1. skippenite (Bi2Se2Te) [R-3m], sheet, 1 layer: HSE06@PBE theoretical lowest direct bandgap 1.908 eV [experiment: bulk Bi2Se2Te (alloy, R-3m): band gap = 0.25 eV (ARPES at 10-80 K)]
2. trigonal Tl2CO [P3m1], O-site N, substituted fraction x = 1/9: DFT-PBEsol mean density of states in a window of roughly ±0.4 eV centred on EF 0.201 states/eV per atom
3. PbB2C2 [I4/mcm]: DFT-PBE frequency of the highest optical mode at Γ in the computed cell 1277 1/cm
4. rhombohedral ScTaC2 [R-3m]: DFT (LDA) mean density of states in a window of roughly ±0.2 eV centred on EF 0.151 states/eV per atom, ⟨vF⟩ 5.779 10⁵ m/s
5. 4Ha-NbSe2, sheet, 2-layer stack: rev-vdW-DF2 mean density of states in a window of roughly ±0.2 eV centred on EF 0.908 states/eV per atom
6. orthorhombic In2GaPAs2 [Imm2]: PET-OMat-S (machine-learned potential) E_form -0.26 eV atom⁻¹
7. LuHf2Zr [P-6m2], (11-20) surface, 9.7 Å film: DFT-PBEsol mean density of states in a window of roughly ±0.2 eV centred on EF 1.104 states/eV per atom
8. Zr2Sc4VTe2 [Amm2]: DFT-r2SCAN average volume per atom 22.5 Å³ per atom
9. Ag3SbO4 [P-43n]: PBEsol+D3(BJ) mean density of states in a window of roughly ±0.4 eV centred on EF 0.411 states/eV per atom
10. orthorhombic Si3CSn2 [Imm2]: vdW-DF-cx mean density of states in a window of roughly ±0.4 eV centred on EF 0.180 states/eV per atom
11. trigonal TiTaN2 [P-3m1], neutral Ti vacancy, 36 atoms per supercell: DFT-PBE mean density of states in a window of roughly ±0.4 eV centred on EF 0.503 states/eV per atom
12. trigonal TlAlPAs [P3m1], (11-20) surface, 4.1 Å thick: optB88-vdW electron affinity (EA) 4.06 eV
13. In3GaTe2Se2 [P3m1], Cl substituting for Se (next to 3 Ga), 1 in 8: DFT (LDA) (remark: doubtful: it includes the strain energy of another functional's geometry) substitutional energy 0.09 eV
14. ilmenite-type LiNbO3 [R-3], (0001) surface, 18.5 Å thick: DFT-PBEsol electron affinity (EA) 2.73 eV [experiment: LiNbO3 (R3c): electron affinity = 1.5 eV]
15. orthorhombic TiNbCoRu [Imma]: WC mean density of states in a window of roughly ±0.4 eV centred on EF 0.830 states/eV per atom, spin polarisation of the electronic states near the Fermi level 17.24 %, maximum atom-resolved spin moment 1.259 μ_B
16. orthorhombic GeS [Pnma], sheet, 1 layer thick: rSCAN (remark: doubtful) effective mass of electrons 0.29 mₑ
17. rock-salt CdO, (110) surface, 5.0 Å thick: DFT-PBEsol surface energy γ 1.42 J m⁻² [experiment: CdO (Fm-3m): mean surface energy = 0.5 J/m² (rough surface enthalpy from heat of dissolution of powder, heat of solution calorimetry)]
18. monoclinic Li2H2SeO5 [P2_1], O-site N (site 3 of 5), x_N = 5%: HSE06@PBE theoretical HOMO-LUMO energy gap ΔEHL 2.992 eV, cell spin magnetic moment 1 μ_B, maximum atom-resolved spin moment 0.293 μ_B
19. monoclinic W3S5Se [Cm], sheet, 2-layer stack: r2SCAN+D3(BJ) average nearest-neighbour interatomic distance 2.417 Å, out-of-plane distance between the outermost atoms 9.612 Å, mean interlayer distance 6.315 Å
20. orthorhombic SnGe [Pmma]: PBE+D3(BJ) average volume per atom 29.3 Å³ per atom
21. monoclinic PtCu6 [C2/m], (100) surface, 4.3 Å thick: DFT-r2SCAN (remark: doubtful: it includes the strain energy of another functional's geometry) surface energy γ 1.62 J m⁻²
22. HfZrS4 [I-4m2], (100) surface, 10.1 Å film: DFT-PBE electron affinity (EA) 5.12 eV
23. wurtzite MgO, (11-20) surface, 9.9 Å thick: DFT-r2SCAN valence band maximum below the vacuum level 5.92 eV [experiment: MgO (Fm-3m): ionisation energy = 6.7 eV (MIES)]
24. Cd4TeS3 [P-43m]: DFT-PBE mass per unit volume 4.917 g/cm^3, average nearest-neighbour interatomic distance 2.622 Å, cell parameter a 6.104 Å, average distance d_avg from Te to the 4 nearest atoms 2.791 Å, average distance d_avg from S to the 4 nearest atoms 2.598 Å